First-principles data

MoSTe (R3m, no. 160) / GW (G₀W₀@r²SCAN) / calculated electronic band gap 0.81 eV
Ti2CuAg3 (P-6m2), +0.75% biaxial strain in the (11-20) plane / DFT-HSE06 / calculated electronic band gap 0.00 eV
BAl$_2$N$_3$ (Cc, no. 9), +2% (100) biaxial strain / DFT-HSE06 / calculated electronic band gap 4.15 eV
BaThRbCsS$_4$ (P2/m, no. 10) / r²SCAN+SOC / calculated electronic band gap 2.59 eV
Cu$_4$Ti$_3$Ge$_2$ (P-62m, no. 189) / vdW-DF3-opt1 / calculated electronic band gap 0.00 eV
PdHfBa$_2$O$_6$ (Fm-3m, no. 225) / HLE17 / calculated electronic band gap 1.19 eV
Ba2Lu2O5 (P4/mmm), -1.5% biaxial strain in the (001) plane / r²SCAN+D4 / calculated electronic band gap 2.32 eV
NiAs-type SnAu / OFR2 / calculated electronic band gap 0.00 eV [experiment: band gap = 0 eV (B8_1, a metal, no gap)]
Au3VSSe3 (R3m), on the lattice of Ag3VSSe3 / DFT-HSE06 / calculated electronic band gap 1.05 eV
NaRbTeBr$_6$ (P312, no. 149) / DD-RSH-CAM / calculated electronic band gap 4.52 eV
IrTaGe (F-43m, no. 216), -1% (110) biaxial strain / DFT-HSE06 / calculated electronic band gap 1.57 eV [experiment: unstrained IrTaGe (cubic half-Heusler (LiAlSi-type), F-43m): band gap = 1.64 eV (ceramic, 300 K, UV-vis diffuse reflectance)]
AlKSbH (R3m, no. 160), +1% (0001) biaxial strain / WC / calculated electronic band gap 1.77 eV
Pt$_2$YCa (P4/mmm, no. 123) / DFT-HSE06 / calculated electronic band gap 0.00 eV
In$_4$PAs$_2$Sb (R3m, no. 160) / HISS+SOC / calculated electronic band gap 0.00 eV
CdPd (Pmma, no. 51) / DFT-HSE06 / calculated electronic band gap 0.00 eV
Sc2InAlGa2N6 (Pm) / GW (G₀W₀@HSE06) / calculated electronic band gap 2.47 eV
ZrOTe (P4/nmm, no. 129) / MN15 / calculated electronic band gap 2.69 eV
AlIn$_3$S$_6$ (R3, no. 146) / DFT (LDA) / calculated electronic band gap 0.86 eV
SnSi$_3$ (P3m1, no. 156), -2% [0001] uniaxial strain / vdW-DF-cx / calculated electronic band gap 0.00 eV
CuYS$_2$ (P2/m, no. 10) / r²SCAN+D3(BJ) / calculated electronic band gap 1.39 eV
In3GaAlAs5 (No. 8) / DFT-HSE06 / calculated electronic band gap 0.89 eV
AgCo$_3$La$_2$Si$_4$ (C222, no. 21) / DFT-r2SCAN / calculated electronic band gap 0.00 eV
GaNi$_4$Nb (C2/m, no. 12) / DFT (LDA) / calculated electronic band gap 0.00 eV
Ni$_4$TeS$_3$ (Pm, no. 6), +1.5% [100] uniaxial strain / DFT-HSE06 / calculated electronic band gap 0.00 eV